First-principles data

rock-salt scandium nitride (Fm-3m, #225) by DFT (PBEsol) -> mean atomic volume 11.2 Å^3/atom; vs measured: volume = 11.39 Å³/atom (diffraction)
ordered Al0.5Ga0.5NbO4 (Cm, #8) by HSE06 hybrid DFT -> mean atomic volume 12.0 Å^3/atom
TiW8 (I4/mmm) by EAM (force field) -> mean atomic volume 16.0 Å^3/atom
VPt3 intermetallic (Pmmn, #59) by PET-OMAD-S (machine-learned potential) -> mean atomic volume 14.4 Å^3/atom; vs measured: VPt3 (Pm-3m): volume = 14.59 Å³/atom (diffraction)
YAgSnPbS4 (P2/m, #10) by MACE-MPA-0 (machine-learned potential) -> mean atomic volume 23.9 Å^3/atom
Pd6AuIn5 intermetallic (Immm, #71) by PET-MAD-S 1.6 (machine-learned potential) -> mean atomic volume 17.2 Å^3/atom
Ti2W intermetallic (I4/mmm, #139) by r²SCAN+SOC -> mean atomic volume 16.5 Å^3/atom
Ag3TeS3 (P21/m) by r2SCAN meta-GGA -> mean atomic volume 23.3 Å^3/atom
AgAlTe2 (silver aluminum telluride) (Pmn2_1, #31) by DFT (PBEsol) -> mean atomic volume 30.2 Å^3/atom; vs measured: AgAlTe2 (I-42d): volume = 29.31 Å³/atom (diffraction)
ordered ScSe0.8S0.2 (Immm, #71) by r2SCAN meta-GGA -> mean atomic volume 19.8 Å^3/atom
Tl2PtCl6 (thallium hexachloroplatinate) (Fm-3m, #225) by DFT (PBEsol) -> mean atomic volume 25.3 Å^3/atom; vs measured: volume = 25.79 Å³/atom (diffraction)
beryllium zinc selenide (BeZn3Se4) (I-42m, #121) by DFT (PBEsol) -> mean atomic volume 20.9 Å^3/atom